DFT results

marcasite-type FeSe2 in No. 58 | SevenNet-l3i5+D3(BJ) (machine-learned potential) | volume per atom 16.1 Å³/atom; vs observed: volume 16.51 Å³/atom (148 K, diffraction)
Ta in Im-3m | PBE | volume per atom 18.3 Å³/atom; vs observed: volume 18.01 Å³/atom (diffraction)
Eu3In4Si6 in P-3m1 | PBE+U | volume per atom 24.9 Å³/atom
Sn4SiGe3 in No. 156, under biaxial strain of -1.5% in the (0001) plane | PBEsol | volume per atom 27.6 Å³/atom
Zn2NaGe2 in No. 139, ε_[001] = +2%, uniaxial | PBE+D3(BJ) | volume per atom 19.2 Å³/atom
AlGaIn2P4 in No. 156 | PBE | volume per atom 23.6 Å³/atom
MnP-type WP, under biaxial strain of +2.25% in the (001) plane | PBE | volume per atom 15.1 Å³/atom; vs observed: unstrained WP (Pnma): volume 14.39 Å³/atom (diffraction)
PdFe3Li3O8 in No. 166 | PBEsol | volume per atom 9.8 Å³/atom
Ba2ZrTiO6 in Fm-3m, +4.5% biaxial strain in the (001) plane | PBE | volume per atom 14.9 Å³/atom
CoNiSi4 in P4/mmm | GFN1-xTB (tight binding) | volume per atom 14.2 Å³/atom
Mo2Se3Te in No. 156, under biaxial strain of +2.4% in the (0001) plane | PBE+D3(BJ) | volume per atom 21.6 Å³/atom
GaAlAg2S4 in No. 82 | LDA | volume per atom 20.3 Å³/atom
AlGaO3 in No. 8 | PBE | volume per atom 10.3 Å³/atom
InGaP2 in P3m1 | LDA | volume per atom 22.3 Å³/atom
Cd2MnZnTe4 in Cm, +2% uniaxial strain along [100] | PBE | volume per atom 34.1 Å³/atom
InAlSb2 in P3m1, -0.75% uniaxial strain along [11-20] | PET-MAD-S 1.6 (machine-learned potential) | volume per atom 32.0 Å³/atom